Simulation summary

1. TiMoGe₂Si₂ (space group Amm2, No. 38), +2% uniaxial strain along [001], other dimensions held: CHGNet 0.3.0 (machine-learned potential) (remark: without LO-TO splitting) highest Γ-point phonon frequency 242 cm-1
2. HfPdCuIn (space group F4̄3m, No. 216): DFT-HSE06 average DOS within approximately ±0.2 eV of the Fermi level 0.283 states/eV per atom, ⟨vF⟩ 6.233 10⁵ m/s, Hill shear modulus 46.84 GPa, VRH-averaged elastic modulus E 126.6 GPa, C11 168.4 GPa, C12 127.9 GPa
3. SrMgAu₂Si₂ (space group P3̄m1, No. 164): DFT-HSE06 average DOS within approximately ±0.2 eV of the Fermi level 0.300 states/eV per atom, Hill shear modulus 42.90 GPa, VRH-averaged elastic modulus E 108.9 GPa, C11 181.5 GPa, C12 64.75 GPa, C13 42.23 GPa
4. MoFe3Si2 (space group P4/mmm), +0.8% uniaxial strain along [001]: MACE-MPA-0 (machine-learned potential) softest optical mode frequency at q = 0 (negative if unstable) 96.03 cm-1
5. Mg2PbSe3 (space group C2/m): DFT (LDA) volume per atom 22.3 Å³/atom
6. As₅P₃ (space group P3m1, No. 156), +3% uniaxial strain along [11-20]: rVV10 (remark: without LO-TO splitting) highest Γ-point phonon frequency 367 cm-1
7. hcp gold (space group P6₃/mmc, No. 194), +1% uniaxial strain along [11-20]: EAM (force field) volume per atom 16.8 Å³/atom; vs lab value: unstrained Au (P63/mmc): volume = 17.77 Å³/atom (diffraction)
8. Ti₃MoC₂N₂ (space group Cmmm, No. 65): r²SCAN-L ΔHf -1.19 eV atom⁻¹
9. Cs2Rb2OBr2 (space group I4/mmm): DFT-PBEsol volume per atom 37.8 Å³/atom
10. SrCuSF (space group P4/nmm, No. 129): DFT-PBEsol volume per atom 16.2 Å³/atom; vs lab value: volume = 16.94 Å³/atom (diffraction)
11. Sr₄AsP (space group Cmcm, No. 63): PBEsol0 volume per atom 31.0 Å³/atom
12. Ta₂ZrC₃ (space group P4/nmm, No. 129): DFT-PBEsol bulk resistivity at room temperature 23.1 μΩ-cm